* MgCo2Sn2S2 (C2/m), biaxially strained by -4.5% in the (001) plane: PET-OMat-S (machine-learned potential) V/N 16.9 Å³/atom
* Na3As (Fm-3m): optB88-vdW V/N 22.6 Å³/atom; vs observed: Na3As (P63/mmc): volume = 25.17 Å³/atom (diffraction)